Simulation summary

Ta3Al2 (P4/mbm), spin-paired calculation; PBE; theoretical Eg: 0.00 eV
EuPt4B (P6/mmm); PBE; theoretical Eg: 0.00 eV
CsLaIrO6 (F-43m); PBE; theoretical Eg: 0.00 eV
Cr3TeBr6F (P3m1); HSE06; theoretical Eg: 2.09 eV
AgCuO2 (C2/m); HSE06; theoretical Eg: 0.86 eV
NbV3O6 (R-3); r2SCAN+U; theoretical Eg: 0.71 eV
Ba2InO3Cl (P4/nmm); HSE06; theoretical Eg: 3.48 eV
Zr2Sn2Se5S (Pmn2_1); HSE06+D3; theoretical Eg: 1.05 eV
RbFe(CO3)2 (R-3); r2SCAN; theoretical Eg: 1.80 eV
RbTaO3 (Pm-3m); HSE06; theoretical Eg: 3.47 eV
Ag7ZrF15 (Cm); DD-r2SCANH with spin-orbit coupling; theoretical Eg: 1.43 eV
CuNi2F6 (P4_2/mnm); HSE06; theoretical Eg: 3.93 eV
CaB2C6 (Fmm2); r2SCAN; theoretical Eg: 0.00 eV
aluminum monoselenide (R3m); HSE06; theoretical Eg: 1.86 eV
GeAs2Te4 (C2/m); HSE06; theoretical Eg: 0.52 eV
Li2Mg(CO3)2 (P-1); r2SCAN; theoretical Eg: 5.82 eV
Mg3Zr5Rh2Cd2 (F-43m); r2SCAN; theoretical Eg: 0.00 eV
CeNiSn (F-43m); PBE; theoretical Eg: 0.29 eV
MgHgO2 (R-3m); r2SCANh; theoretical Eg: 3.13 eV
CsAgAu2S2 (C2/m); HSE06; theoretical Eg: 2.45 eV
Nd2O2(O2) (C2/m); HSE06 (remark: 4f levels left out); theoretical Eg: 5.36 eV
TlBa2NbO6 (Amm2); HSE06; theoretical Eg: 0.82 eV
YThW2N6 (Imm2); r2SCAN; theoretical Eg: 0.00 eV
NaBaBi (Pnma); PBE; theoretical Eg: 0.50 eV
sodium bisulfate (Cc); HSE06; theoretical Eg: 7.82 eV
Bi2NiCoO6 (I4mm); r2SCAN+U; theoretical Eg: 0.00 eV
PbHfF6 (P-31c); HSE06; theoretical Eg: 7.03 eV
alpha-MnTe (P63/mmc); r2SCAN; theoretical Eg: 0.83 eV [expt.: band gap = 1.3 eV (roughly, an indirect gap, at liquid-helium temperature, on a bulk sample)]
Cs2KP (Pmmn); HSE06; theoretical Eg: 1.06 eV
cesium hexafluorozirconate (P-3m1); GW (G0W0 from r2SCAN); theoretical Eg: 11.51 eV
Ti2RuOs3Ge2 (P4/nmm); r2SCAN; theoretical Eg: 0.00 eV
K2CaSnO4 (P2/m); r2SCAN; theoretical Eg: 2.69 eV